Calculated properties

KBF2(OH)2 (Cc); r2SCAN+rVV10; magnetization M 0.00 μB per atom
CoV$_{2}$O$_{4}$ spinel, double counting: fixed, kelvin: 600; PBEsol+DMFT at 600 K with a fixed double counting, paramagnetic; paramagnetic DMFT band gap 0.0 eV; maximum persistent local magnetic moment along one axis in the paramagnetic state (DMFT) 2.7 Bohr magnetons; largest single-axis instantaneous local moment from dynamical mean-field theory 2.79 Bohr magnetons
alpha-AgVO$_{3}$; DFT (PBEsol); D$_{calc}$ 4.80 g cm⁻³ [lab value: AgVO3 (orthorhombic): density 5200 kg/m³]
BaSrV2O6 (Fm-3m); r2SCAN meta-GGA; bulk modulus B 192 GPa
LiBF$_{4}$ (Pmn2$_{1}$, no. 31); the Bethe-Salpeter equation (on r2SCAN's bands); lowest singlet exciton binding energy from the Bethe–Salpeter equation 2.192 eV; first bright exciton energy above S$_{1}$ 231 meV; total oscillator strength density of the lowest-lying bright exciton 0.18 per nm³; oscillator strength f of the lowest-energy bright exciton, maximized over light polarization 0.5 per nm³; energy of the lowest singlet exciton relative to the lowest triplet 268.4 meV
Rb2HgSiTe4 (I-42m); HSE06 hybrid DFT; theoretical lowest direct bandgap 1.90 eV; D$_{calc}$ 5.19 g cm⁻³; energy above the lowest-energy combination of other phases 7 meV/atom
Cs$_{2}$SnI$_{4}$Br$_{2}$ (Imm2, no. 44); r2SCAN+rVV10; atomic volume 41.0 Å^3/atom
IrW$_{2}$Te$_{4}$I$_{3}$ (P312, no. 149); r2SCAN+D4; formation energy from the elements -0.12 eV per atom
KGe$_{3}$NbO$_{9}$ (P$\bar{6}$c2, no. 188); r2SCAN+rVV10; atomic volume 15.2 Å^3/atom
SrBiO$_{2}$Br (P2$_{1}$/m, no. 11); r2SCAN with spin-orbit coupling; VBM spin splitting (r2SCAN) 0.000 meV; α$_{R}$ (VBM, r2SCAN) 0.00 eV Å; conduction-band-edge spin splitting calculated with r²SCAN 0.000 meV; r2SCAN Rashba coefficient α$_{R}$ at the CBM 0.00 eV Å; valley splitting energy at the top of the valence band with the r2SCAN meta-GGA 0.000 meV
KPtTl (P4/nmm, no. 129); HSE06 hybrid DFT; theoretical band gap 0.00 eV
V$_{3}$CAs (Pnma, no. 62), no spin; r2SCAN meta-GGA; atomic volume 11.9 Å^3/atom [lab value: V3CAs (Cmcm): volume 12.21 Å³/atom (diffraction)]
ZrOsP (P$\bar{6}$2m, no. 189); r2SCAN meta-GGA; atomic volume 15.3 Å^3/atom
OsIrB$_{2}$ (Imm2, no. 44); r2SCAN meta-GGA; bulk modulus B 350 GPa
LiBaBi (P2$_{1}$3, no. 198); r2SCAN meta-GGA; atomic volume 36.6 Å^3/atom
BaMnCuP$_{2}$ (P4/nmm, no. 129); r2SCAN meta-GGA; formation energy from the elements -0.84 eV per atom
Rb$_{2}$AgBiI$_{6}$ (P$\bar{3}$m1, no. 164); HSE06 hybrid DFT; theoretical lowest direct bandgap 2.68 eV
Cd$_{3}$FeO$_{5}$ (P1, no. 1); r2SCAN+U; magnetization M 0.44 μB per atom
K$_{2}$LiCuTe$_{2}$ (P$\bar{4}$m2, no. 115); HSE06 hybrid DFT; theoretical band gap 2.23 eV
Zr2TiSe6 (P-3m1); r2SCAN+D4; D$_{calc}$ 5.23 g cm⁻³; energy above the lowest-energy combination of other phases 20 meV/atom
RaInAlTe$_{4}$ (I$\bar{4}$, no. 82); HSE06+D3; formation energy from the elements -0.88 eV per atom
Cs2GeIF5 (P-6); r2SCANh; magnetization M 0.00 μB per atom
Pa$_{2}$IrAs (R$\bar{3}$m, no. 166); r2SCAN meta-GGA; bulk modulus B 123 GPa
Ba2WCu2P4 (P42/nnm); HSE06 hybrid DFT; theoretical lowest direct bandgap 0.98 eV
cubic Laves phase NaAu$_{2}$; r2SCAN meta-GGA; formation energy from the elements -0.39 eV per atom
CsMnH$_{3}$ (R$\bar{3}$m, no. 166); r2SCAN+rVV10; maximum on-site magnetic moment 3.10 Bohr magnetons; μ$_{0M}$ 0.53 T; magnitude of the spin polarisation of the Fermi-level density of states 65 %; min(E$_{non}$-FM) − E$_{FM}$ 4 meV per magnetic atom
GdN (P6$_{3}$/mmc, no. 194); r2SCAN meta-GGA; atomic volume 15.5 Å^3/atom [lab value: GdN (Fm-3m): volume 15.62 Å³/atom (diffraction)]
cubic BaZrO$_{3}$; r2SCAN meta-GGA; bulk modulus B 163 GPa
TaSi$_{2}$N$_{4}$ (P$\bar{6}$m2, no. 187); DFT (PBE); D$_{calc}$ 5.45 g cm⁻³; energy above the lowest-energy combination of other phases 92 meV/atom; E$_{coh}$ per atom 6.46 eV per atom; D(E$_{F}$) 0.31 per eV per atom
TlFe$_{2}$O$_{5}$ (P$\bar{1}$, no. 2); r2SCAN+U; atomic volume 11.5 Å^3/atom
EuB$_{2}$O$_{3}$F$_{2}$ (Pnc2, no. 30); r2SCAN meta-GGA; D$_{calc}$ 5.55 g cm⁻³; energy above the lowest-energy combination of other phases 61 meV/atom; E$_{coh}$ per atom 6.18 eV per atom
Fe$_{2}$OsO$_{6}$ (P$\bar{3}$1m, no. 162); r2SCAN+U; magnetization M 0.89 μB per atom